Calculated properties

Tc$_{3}$Ge in P6$_{3}$/mmc | DFT-r2SCAN | heat of formation: 0.1 eV/atom
Sn$_{3}$Sr$_{7}$O$_{2}$ in Cmmm | DFT-r2SCAN | heat of formation: -1.4 eV/atom
BaTiOF4 in Cc | r2SCANh | heat of formation: -3.9 eV/atom
CuGeP$_{2}$ in Pmc2$_{1}$ | DFT-r2SCAN | heat of formation: -0.1 eV/atom
Al$_{2}$S$_{3}$ in Imm2 | DFT-r2SCAN | heat of formation: -1.2 eV/atom; vs observed: Al2S3 (P61): formation enthalpy = -172.9 kcal/mol (298 K, combustion microbomb calorimetry)
MoSiC$_{2}$ in R3m | DFT-r2SCAN | heat of formation: 0.1 eV/atom
Ga$_{11}$Cd$_{3}$Ag$_{3}$Te$_{20}$ in R3 | r2SCAN+rVV10 | heat of formation: -0.4 eV/atom
Ag$_{3}$Pd$_{4}$H$_{3}$ in R$\bar{3}$m | r2SCAN+rVV10 | heat of formation: -0.1 eV/atom
VO$_{2}$ in P4/nmm | r2SCAN+U | heat of formation: -2.3 eV/atom; vs observed: V2O4 (α, P21/c): formation enthalpy = -341.1 kcal/mol, or -2.465 eV/atom (298 K)
Cu$_{3}$YCa$_{2}$O$_{6}$ in C2/m | DFT-r2SCAN | heat of formation: -2.1 eV/atom
Li$_{16}$O$_{7}$ in Fm$\bar{3}$m | DFT-r2SCAN | heat of formation: -1.8 eV/atom
monoclinic MoO2 in P21/c | DFT-r2SCAN | heat of formation: -2.1 eV/atom; vs observed: formation enthalpy = -140 kcal/mol, or -2.02 eV/atom
LiPd2Al4 in R3m | DFT-r2SCAN | heat of formation: -0.5 eV/atom
beta-brass (CuZn) in Pm-3m | r2SCAN+rVV10 | heat of formation: -0.1 eV/atom; vs observed: formation enthalpy = -23.9 kJ/mol
Cd$_{2}$SrSb$_{2}$ in Pnma | DFT-r2SCAN | heat of formation: -0.6 eV/atom
Au$_{2}$CdMgCs$_{2}$Te$_{4}$ in C222 | r2SCANh | heat of formation: -0.9 eV/atom